When the trigonal RbGeO6I (11-20) surface (P312) (7.6 Å film) is calculated with DFT (PBEsol), the calculated electronic band gap is 0.91 eV.
When the orthorhombic Rb2PdCl3I (110) surface (Amm2) (10.3 Å film) is calculated with sX-LDA, the calculated electronic band gap is 2.15 eV.
When the (100) surface of Ta3NbV (C2/m) (19.8 Å film) is calculated with HSE06 hybrid DFT, the calculated electronic band gap is 0.00 eV.
We ran HSEsol on a (100)-cut slab of CoCu2Al4 (about 12 Å thick (on the ordered crystal's own axes), with In for the outermost Al) and found that its calculated electronic band gap is 0.00 eV.
We ran HSE06 hybrid DFT on the hexagonal SrMgZn (11-20) surface (P-6m2) (12.0 Å film) and found that its calculated electronic band gap is 0.00 eV.
When the (10-10) surface of MnFeAs (P-62m) (5.4 Å film) is calculated with r2SCAN+rVV10, the calculated electronic band gap is 0.00 eV.
We ran HSE06 hybrid DFT on the tetragonal MgAg2TiS4 (100) surface (I-4) (8.5 Å film) and found that its calculated electronic band gap is 2.21 eV.
We ran HSE06 hybrid DFT on the tetragonal Mg2SSe (110) surface (I-42d) (10.2 Å film) and found that its calculated electronic band gap is 3.87 eV.
When the (100) surface of Na2InGaSe4 (I-4) (10.1 Å film) is calculated with HSEsol, the calculated electronic band gap is 2.39 eV.
We ran r2SCAN+rVV10 on the orthorhombic TiPtGe2 (010) surface (Pmc21) (19.3 Å film) and found that its calculated electronic band gap is 0.00 eV.
We ran HSEsol on the trigonal SrAlSiH (11-20) surface (P3m1) (12.6 Å film) and found that its calculated electronic band gap is 1.12 eV. Measurements on bulk SrAlSiH (P3m1) find an optical gap of 0.63 eV (at an unstated temperature, by optical absorption).
When a sheet of NaAlP2Se6 (C2) (2 layers) is calculated with rVV10, the calculated electronic band gap is 1.75 eV.
We ran HSE06 hybrid DFT on the monoclinic Ag2CdSiSeTe3 (010) surface (Cm) (8.8 Å film) and found that its calculated electronic band gap is 1.64 eV.
We ran HSE06 hybrid DFT on monoclinic K2PdCd2Cl8 (C2/m) and found that its calculated electronic band gap is 3.44 eV.
When monoclinic InFeTa2O8 (Cm) is calculated with OFR2, the calculated electronic band gap is 1.00 eV.
When the tetragonal Hf3Zn2 (101) surface (P4/mmm) (6.3 Å film) is calculated with DFT (PBEsol), the calculated electronic band gap is 0.00 eV.
When the orthorhombic Pd6AgZn2 (001) surface (Fmmm) (12.0 Å film) is calculated with DFT (PBEsol), the calculated electronic band gap is 0.00 eV.
We ran r2SCAN meta-GGA on a sheet of ScIBr (P21/m) (1 layer) and found that its calculated electronic band gap is 0.00 eV.
We ran HSE06 hybrid DFT on monoclinic BiAlTe3 (P21/m) and found that its calculated electronic band gap is 0.57 eV.
We ran HSEsol on the tetragonal CaIr2Zn4 (101) surface (I4/mmm) (8.2 Å film) and found that its calculated electronic band gap is 0.00 eV.
When the monoclinic NaTmS2O8 (010) surface (P21/m) (6.9 Å film) is calculated with HSE06 hybrid DFT, the calculated electronic band gap is 4.72 eV.
We ran HSE06 hybrid DFT on the (010) surface of Ba4Ag2N (P21/m) (3.8 Å film) and found that its calculated electronic band gap is 0.00 eV.
We ran DFT (PBEsol) on orthorhombic PdPtSi2 (Pmn21) and found that its calculated electronic band gap is 0.00 eV.
We ran HSE06+D3(BJ) on monoclinic Al2GaS3 (C2/m) and found that its calculated electronic band gap is 2.51 eV.